crystal & space group & case & functional & remark & net spin moment [μB/atom] & observed \\
\hline
Co5Ta & Cmmm & - & optB88-vdW & - & 0.78 & - \\
IrMnRu2V2 & I4/mmm & - & MGGAC & not the ground state & 0.92 & - \\
L10 FePt & P4/mmm & at 3 GPa & r2SCAN+SOC & - & 1.76 & FePt (P4/mmm) at ambient pressure: net moment 1.7 μB/atom \\
GeNi5 & C2/m & - & hybrid DFT (HSE06) & - & 0.55 & - \\
FePt3 & I4/mmm & - & DFT (LDA) & - & 0.91 & Fe0.25Pt0.75 (alloy, Fm-3m): saturation moment per atom 0.94 μB (4.2 K, magnetization) \\
Mn2GaBi3 & P-4m2 & - & DFT (LDA) & - & 1.14 & - \\
Fe2GaIn3Mn2 & Fmmm & - & MS-PBEl & not the ground state & 1.43 & - \\
Rb2NiBr5 & I4mm & - & hybrid DFT (HSE06) & - & 0.12 & - \\
BiErPd & F-43m & - & LDA+U & - & 0.98 & - \\
Ag2Ca4CoCuN2 & I4/mmm & on the lattice of Sr4CoCuAg2N2 & BEEF-vdW & - & 0.13 & - \\
Gd2O7Si2 & C2/m & at 5 GPa & DD-r2SCANH & - & 1.27 & - \\
CoGe & Pnma & on the lattice of CoSi & MS1 & - & 0.23 & - \\